First-principles data

According to DFT (LDA), In1 O24 Rh5 V6 in C2/m, #12 has a cell volume per atom of 11.8 Å³ per atom.

According to DFT-r2SCAN, Bi2 O6 Te1 in Cmce, #64 has a cell volume per atom of 13.4 Å³ per atom.

At the DFT-r2SCAN level, CaIr3P2 in Imma shows a cell volume per atom of 15.9 Å³ per atom.

At the DFT-r2SCAN level, Ac1 Al1 O3 in Pnma, #62 shows a cell volume per atom of 15.2 Å³ per atom.

At the DFT-r2SCAN level, Ge4 Si2 V3 in C222, #21 shows a cell volume per atom of 13.8 Å³ per atom.

According to DFT-r2SCAN, Pd2 Sb1 Sm3 Y2 in Pna2$_{1}$, #33 has a cell volume per atom of 27.2 Å³ per atom.

According to DFT-PBE, Al1 K3 O4 Sr1 in C2, #5 has a cell volume per atom of 22.0 Å³ per atom.

At the r2SCAN+rVV10 level, Cl1 Ga1 O1 in Pca2$_{1}$, #29 shows a cell volume per atom of 19.5 Å³ per atom.

According to r2SCAN+rVV10, In1 Ni6 Te2 in Cmcm, #63 has a cell volume per atom of 14.9 Å³ per atom.

In experiments on Al2O3 (R-3c), the volume is 8.49 Å³/atom (diffraction). According to DFT-r2SCAN, α-Al$_{2}$O$_{3}$ in R$\bar{3}$c, #167 has a cell volume per atom of 8.5 Å³ per atom.

At the r2SCAN+rVV10 level, Ag2ZrI6 in R-3 shows a cell volume per atom of 35.0 Å³ per atom.

In the lab, KZnAs (P63/mmc) shows a volume of 26.43 Å³/atom (diffraction). According to r2SCAN+rVV10, KZnAs in P4/nmm has a cell volume per atom of 23.6 Å³ per atom.

According to DFT-PBEsol, P1 Rh1 Sb1 Th1 in P4/nmm, #129 has a cell volume per atom of 20.6 Å³ per atom.

At the DFT-PBE level, Mo6 Y1 Zr2 in P$\bar{3}$m1, #164 shows a cell volume per atom of 18.8 Å³ per atom.

At the r2SCAN+rVV10 level, SrAlSiH in P3m1 shows a cell volume per atom of 18.9 Å³ per atom.

At the DFT-PBEsol level, C1 In1 Li1 O4 in Pnma, #62 shows a cell volume per atom of 9.7 Å³ per atom.

At the DFT-r2SCAN level, Al2 H1 La2 O6 in Fmm2, #42 (treated as non-magnetic) shows a cell volume per atom of 10.3 Å³ per atom.

At the DFT-r2SCAN level, Al2 C1 O1 in Pna2$_{1}$, #33 shows a cell volume per atom of 11.1 Å³ per atom.

As measured, HfPd3 (P63/mmc) has a volume of 15.57 Å³/atom (diffraction). According to DFT-r2SCAN, HfPd3 in Pm-3m has a cell volume per atom of 15.7 Å³ per atom.

At the DFT-r2SCAN level, K2Cu9S6 in Pmm2 shows a cell volume per atom of 18.1 Å³ per atom.

Measurements on Lu1 O4 Ta1 (P2/c) find a volume of 11.92 Å³/atom (diffraction). At the DFT-r2SCAN level, Lu1 O4 Ta1 in I4$_{1}$/a, #88 shows a cell volume per atom of 11.9 Å³ per atom.

At the DFT-r2SCAN level, Rb2Li2SiO4 in P-1 shows a cell volume per atom of 16.0 Å³ per atom.

According to DFT-r2SCAN, Sc1 Sn2 in I4$_{1}$/amd, #141 has a cell volume per atom of 23.8 Å³ per atom.

According to DFT-r2SCAN, Ca3 In2 Ni7 in R3m, #160 has a cell volume per atom of 15.8 Å³ per atom.